Simulation summary

| Formula | Space group | System | experimental value | Functional | Result |
|---|---|---|---|---|---|
| C$_{34}$H$_{16}$ | P2$_{1}$/c, monoclinic | -0.75% biaxial strain in the (001) plane | unstrained C34H16 (P21/c): volume = 9.23 Å³/atom (100 K, diffraction) | rVV10 | volume 9.0 Å³/atom |
| TaSnSi$_{4}$CGe$_{5}$ | R3, rhombohedral | - | - | r²SCAN | density of states within about 0.4 eV of the Fermi level 0.381 states/eV per atom |